Compound	Symmetry	System	lab value	Theory	Remark	Result
beta-moly disilicide	P6222, no. 180	-	density 6.32 g/cm³ (β, CrSi2 type), a = 4.605 Å (CrSi2 type (C40), high-temperature)	DFT (PBE)	-	mass density 6.231 g/cc; average nearest-neighbour interatomic distance 2.567 angstrom; cell parameter a 4.611 angstrom; c-axis lattice parameter 6.605 angstrom; mean bond length between the Mo site and its 10 nearest neighbours 2.629 angstrom
orthorhombic InB3N3Sb	Pmm2, no. 25	-	-	PBE+D3(BJ)	-	mass density 3.312 g/cc; average nearest-neighbour interatomic distance 1.599 angstrom; cell parameter a 2.641 angstrom; b 6.787 angstrom; c-axis lattice parameter 8.701 angstrom; mean first-shell distance at the In site 2.250 angstrom
HfWN2	P-6m2	-	-	DFT (PBEsol)	-	mass density 15.04 g/cc; average nearest-neighbour interatomic distance 2.191 angstrom; cell parameter a 2.919 angstrom; c-axis lattice parameter 5.838 angstrom; mean bond length between the W site and its 6 nearest neighbours 2.150 angstrom
wurtzite carborundum	-	initial structure: wurtzite	density 3.2 g/cm³ (2H wurtzite, single crystal, X-ray density, X-ray diffraction), a = 3.081, c = 5.039 Å (α, wurtzite)	DFT-LDA	-	mass density 3.257 g/cc; average nearest-neighbour interatomic distance 1.876 angstrom; cell parameter a 3.064 angstrom; c-axis lattice parameter 5.029 angstrom; smallest separation between any silicon atom and another atom 1.876 angstrom
hexagonal copper nickel phosphide CuNiP	P-62m, no. 189	-	-	DFT (PBE)	-	mass density 7.154 g/cc; average nearest-neighbour interatomic distance 2.369 angstrom; cell parameter a 6.541 angstrom; c-axis lattice parameter 2.880 angstrom; mean bond length between the Ni site and its 11 nearest neighbours 2.575 angstrom
tetragonal zirconium vanadium ruthenium silicide ZrVRuSi2	I-4m2, no. 119	-	-	DFT (PBEsol)	-	mass density 6.576 g/cc; average nearest-neighbour interatomic distance 2.465 angstrom; cell parameter a 3.796 angstrom; c-axis lattice parameter 10.50 angstrom; mean bond length between the Ru site and its 8 nearest neighbours 2.544 angstrom
CuScAsCl	R3m	-	-	PBE+D3(BJ)	-	mass density 4.106 g/cc; average nearest-neighbour interatomic distance 2.457 angstrom; cell parameter a 3.838 angstrom; c-axis lattice parameter 20.82 angstrom; mean bond length between the Sc site and its 4 nearest neighbours 2.577 angstrom
cubic intermetallic LaIn3	Pm-3m, no. 221	-	a = 4.739 Å	DFT (PBEsol)	-	mass density 7.710 g/cc; average nearest-neighbour interatomic distance 3.326 angstrom; cell parameter a 4.704 angstrom; mean bond length between the La site and its 12 nearest neighbours 3.326 angstrom
hexagonal intermetallic Zr6GaSn	P-6m2, no. 187	-	-	DFT (PBE)	-	mass density 7.056 g/cc; average nearest-neighbour interatomic distance 3.082 angstrom; cell parameter a 6.234 angstrom; c-axis lattice parameter 5.145 angstrom; mean bond length between the Zr site and its 12 nearest neighbours 3.131 angstrom
tetragonal TaK2SbO6	P4/mmm, no. 123	-	-	DFT (r2SCAN)	-	mass density 6.285 g/cc; average nearest-neighbour interatomic distance 2.150 angstrom; cell parameter a 3.985 angstrom; c-axis lattice parameter 7.935 angstrom; mean bond length between the Sb site and its 6 nearest neighbours 1.988 angstrom
rhombohedral TaSiCSn	R3m, no. 160	-	-	rev-vdW-DF2	-	mass density 8.670 g/cc; average nearest-neighbour interatomic distance 2.159 angstrom; cell parameter a 3.081 angstrom; c-axis lattice parameter 23.75 angstrom; mean bond length between the Ta site and its 7 nearest neighbours 2.982 angstrom
A15 V3As	Pm-3n	+1% biaxial strain in the (110) plane	-	DFT (PBEsol)	-	mass density 7.307 g/cc; average nearest-neighbour interatomic distance 2.407 angstrom; minimum distance from As to its nearest neighbors 2.604 angstrom; longest As bond length in the first coordination shell 2.635 angstrom; strain component in the direction normal to (110) -0.743 %
Cu2InGaS4	I-4	-	-	DFT (r2SCAN)	-	mass density 4.594 g/cc; average nearest-neighbour interatomic distance 2.323 angstrom; cell parameter a 5.416 angstrom; c-axis lattice parameter 10.84 angstrom; mean bond length between the S site and its 4 nearest neighbours 2.348 angstrom
cubic intermetallic WIr3	Pm-3m, no. 221	-	-	DFT (PBEsol)	-	mass density 21.97 g/cc; average nearest-neighbour interatomic distance 2.729 angstrom; cell parameter a 3.859 angstrom; mean bond length between the W site and its 12 nearest neighbours 2.729 angstrom
tetragonal tungsten chromium oxide WCrO6	P4/mmm, no. 123	-	-	DFT (PBE)	-	mass density 5.251 g/cc; average nearest-neighbour interatomic distance 1.851 angstrom; cell parameter a 3.757 angstrom; c-axis lattice parameter 7.434 angstrom; mean bond length between the Cr site and its 6 nearest neighbours 1.854 angstrom
rock-salt LaO	Fm-3m	-	a = 5.144 Å (powder)	DFT (PBE)	-	mass density 7.492 g/cc; average nearest-neighbour interatomic distance 2.580 angstrom; cell parameter a 5.159 angstrom; mean bond length between the La site and its 6 nearest neighbours 2.580 angstrom
Ba2SrZr3O9	Cmmm	-	-	DFT (PBEsol)	-	mass density 5.971 g/cc; average nearest-neighbour interatomic distance 2.249 angstrom; cell parameter a 5.894 angstrom; b 17.67 angstrom; c-axis lattice parameter 4.166 angstrom; mean bond length between the Zr site and its 6 nearest neighbours 2.083 angstrom
cubic tin lead sulfide SnPb3S4	Pm-3m, no. 221	-	-	DFT (PBEsol)	-	mass density 7.160 g/cc; average nearest-neighbour interatomic distance 2.931 angstrom; cell parameter a 5.862 angstrom; mean bond length between the S site and its 6 nearest neighbours 2.931 angstrom
tetragonal tin zinc sulfide SnZnS2	P-4m2, no. 115	-	-	DFT (r2SCAN)	-	mass density 4.024 g/cc; average nearest-neighbour interatomic distance 2.470 angstrom; cell parameter a 3.988 angstrom; c-axis lattice parameter 6.441 angstrom; mean bond length between the Sn site and its 4 nearest neighbours 2.792 angstrom
cubic lithium magnesium germanide LiMg2Ge	Fm-3m, no. 225	-	-	DFT (PBE)	-	mass density 2.781 g/cc; average nearest-neighbour interatomic distance 2.918 angstrom; cell parameter a 6.740 angstrom; mean bond length between the Mg site and its 8 nearest neighbours 2.918 angstrom
Lu2ScTiO6	I4/m	-	-	DFT (PBE)	-	mass density 7.528 g/cc; average nearest-neighbour interatomic distance 2.056 angstrom; cell parameter a 5.492 angstrom; c-axis lattice parameter 7.881 angstrom; mean bond length between the Lu site and its 8 nearest neighbours 2.549 angstrom
Os2Bi2O7 pyrochlore	-	biaxially strained by +0.75% in the (001) plane	-	DFT (r2SCAN)	-	mass density 10.74 g/cc; average nearest-neighbour interatomic distance 2.075 angstrom; minimum distance from Os to its nearest neighbors 2.006 angstrom; longest Os bond length in the first coordination shell 2.012 angstrom; strain component in the direction normal to (001) -0.698 %
rhombohedral intermetallic Li3In2	R-3m, no. 166	-	a = 4.74, c = 14.7 Å (single crystal, single-crystal X-ray diffraction)	DFT (r2SCAN)	-	mass density 4.418 g/cc; cell parameter a 4.729 angstrom; c-axis lattice parameter 14.58 angstrom; mean bond length between the In site and its 14 nearest neighbours 3.095 angstrom
orthorhombic intermetallic Ru2NiAl3	Pmmm, no. 47	-	-	DFT (PBE)	-	mass density 7.223 g/cc; average nearest-neighbour interatomic distance 2.541 angstrom; cell parameter a 3.033 angstrom; b 4.150 angstrom; c-axis lattice parameter 12.48 angstrom; mean bond length between the Ni site and its 8 nearest neighbours 2.572 angstrom
trigonal AlGa2SbAs2	P3m1, no. 156	-	-	DFT (PBE)	-	mass density 4.717 g/cc; average nearest-neighbour interatomic distance 2.518 angstrom; cell parameter a 4.170 angstrom; c-axis lattice parameter 10.24 angstrom; mean bond length between the Sb site and its 4 nearest neighbours 2.630 angstrom
Cu2CdZnO4	P4/mmm	-	-	DFT (PBEsol)	-	mass density 7.332 g/cc; average nearest-neighbour interatomic distance 2.183 angstrom; cell parameter a 4.374 angstrom; c-axis lattice parameter 4.366 angstrom; mean bond length between the Cu site and its 6 nearest neighbours 2.186 angstrom
lanthanum dititanate pyrochlore	-	+1.5% uniaxial deformation along [110]	unstrained La2Ti2O7 (P21): density 5.6 g/cm³	DFT (PBE)	-	mass density 5.564 g/cc; average nearest-neighbour interatomic distance 2.076 angstrom; minimum distance from Ti to its nearest neighbors 1.996 angstrom; longest Ti bond length in the first coordination shell 2.031 angstrom; strain averaged over the two transverse directions -0.418 %
trigonal magnesium zinc oxide MgZnO2	P3m1, no. 156	P3m1 site ordering, fraction of unlike pairs = 17%	-	DFT (PBEsol)	-	mass density 4.269 g/cc; average nearest-neighbour interatomic distance 1.971 angstrom; cell parameter a 3.261 angstrom; c-axis lattice parameter 15.42 angstrom
orthorhombic tin monotelluride	Pnma, no. 62	-	SnTe (β, cubic, Fm-3m): density 6.445 g/cm³	rVV10	-	mass density 6.002 g/cc; average nearest-neighbour interatomic distance 3.011 angstrom; cell parameter a 12.58 angstrom; b 4.561 angstrom; c-axis lattice parameter 4.751 angstrom; mean bond length between the Te site and its 3 nearest neighbours 3.048 angstrom
rhombohedral Mg2SbBr	R3m, no. 160	-	-	PBE+D3(BJ)	-	mass density 3.295 g/cc; average nearest-neighbour interatomic distance 2.722 angstrom; cell parameter a 4.691 angstrom; c-axis lattice parameter 19.86 angstrom; mean bond length between the Sb site and its 4 nearest neighbours 2.704 angstrom
trigonal Pb2CGe	P3m1, no. 156	-	-	DFT (PBE)	-	mass density 8.059 g/cc; average nearest-neighbour interatomic distance 2.447 angstrom; cell parameter a 4.104 angstrom; c-axis lattice parameter 7.052 angstrom; mean first-shell distance at the Pb site 2.421 angstrom
Mn	Im-3m	-	Mn (cubic): density 7.3 g/cm³	DFT (PBE)	not the ground state	mass density 8.330 g/cc; average nearest-neighbour interatomic distance 2.423 angstrom; cell parameter a 2.798 angstrom; mean bond length between the Mn site and its 8 nearest neighbours 2.423 angstrom